Simulation summary

CaOCl in C2/m
functional: DD-RSH-CAM
calculated band gap: 7.9 eV

Hf2Mn3Fe in R-3m, no. 166, +2% uniaxial strain along [0001], other dimensions held
functional: HSE06
net magnetic moment: 1.8 μB per atom

MgAg2SiTe4 in I-42m, -3% biaxial strain in the (100) plane
functional: r2SCAN
remark: without LO-TO splitting
highest zone-center phonon frequency: 352 cm⁻¹

Gd2La2ON3 in Pm, no. 6
functional: HSE06
calculated band gap: 0.0 eV

Y2AgSn in Fm-3m
functional: PET-OMat-S (machine-learned potential)
shear modulus (Hill average): 19.47 GPa
Young's modulus (Hill average): 52.95 GPa
elastic constant C11: 71.14 GPa
elastic constant C12: 58.76 GPa
elastic constant C44: 39.87 GPa
Poisson's ratio (Hill average): 0.360

BaSr2Mg in Fm-3m, no. 225
functional: HSE06
remark: doubtful
density of states within about 0.2 eV of the Fermi level: 0.741 states/eV per atom
mean Fermi velocity: 3.769 10⁵ m/s

Nb3CrC4 in Pm-3m, no. 221
functional: PBEsol
remark: doubtful
energy of mixing from NbC and CrC in the Fm-3m structure: 66.55 meV/atom

B1 zirconium(IV) carbide, -2% uniaxial strain along [111]
functional: SG4
volume: 13 Å³ per atom
experiment: unstrained ZrC (Fm-3m): volume = 12.98 Å³/atom (298 K, diffraction)

HfCuSn in P63mc, +1% uniaxial strain along [1-100]
functional: LDA
density of states within about 0.2 eV of the Fermi level: 0.391 states/eV per atom

ScCuSe2 in C2/m, no. 12
functional: PBEsol
elastic Debye temperature: 302.2 K

SrMgAl2 in R3m, no. 160
functional: r2SCAN
formation energy: -0.1 eV per atom

ordered Ba0.5Sr0.5Ga2 in P6/mmm, no. 191
functional: r2SCAN
resistivity at 300 K: 49 μΩ cm

ordered VZr0.5Ti0.5N2 in Cmmm, no. 65
functional: PBEsol
remark: not the ground state; doubtful
density of states within about 0.2 eV of the Fermi level: 0.668 states/eV per atom
shear modulus (Hill average): 172.2 GPa
Young's modulus (Hill average): 434.0 GPa
Poisson's ratio (Hill average): 0.260
longitudinal speed of sound in a polycrystal: 9.084 km/s
transverse speed of sound in a polycrystal: 5.171 km/s

W2NbCN2 in Imm2, no. 44
functional: N12
formation energy: -0.4 eV per atom

SnFBr in C2/m, no. 12, at 6 GPa
functional: HSE06
calculated band gap: 2.7 eV

ReB2-type osmium diboride
functional: PBEsol
resistivity at 300 K: 42 μΩ cm
experiment: OsB2 (orthorhombic, Pmmn): resistivity = 36 μΩ cm (ceramic, 300 K, four-probe ac resistivity)

In5GaN2Bi4 in C2
functional: PBEsol
formation energy: 0.1 eV per atom

RbClF2 in C2/m, no. 12
functional: PBEsol
mean electron effective mass: 1.44 electron masses

PtSiP2 in P-4m2, no. 115
functional: PBEsol
density of states within about 0.2 eV of the Fermi level: 0.272 states/eV per atom
mean Fermi velocity: 6.146 10⁵ m/s
shear modulus (Hill average): 39.62 GPa
Young's modulus (Hill average): 107.5 GPa
elastic constant C11: 161.2 GPa
elastic constant C12: 80.31 GPa

beta-MoSi2 in P6222, +2.4% biaxial strain in the (10-10) plane
functional: PET-OMat-S+D3(BJ) (machine-learned potential)
lowest optical phonon at the zone centre (negative if imaginary): 181.8 cm⁻¹

cadmium monosulfide in R3m, no. 160
functional: LDA
calculated smallest direct gap: 1.211 eV
experiment: CdS (P63mc): band gap = 2.42 eV (bulk)

Fe3Co4Ge2 in P-3m1, no. 164
functional: r2SCAN
bulk modulus: 189 GPa

MnRh2Al3 in P4/mmm, no. 123, +1.5% biaxial strain in the (001) plane, other dimensions held
functional: PBEsol+SOC
net magnetic moment: 0.4 μB per atom

Cu2MgSiSeTe3 in Cm
functional: PBEsol
transverse speed of sound in a polycrystal: 2.038 km/s
elastic Debye temperature: 230.7 K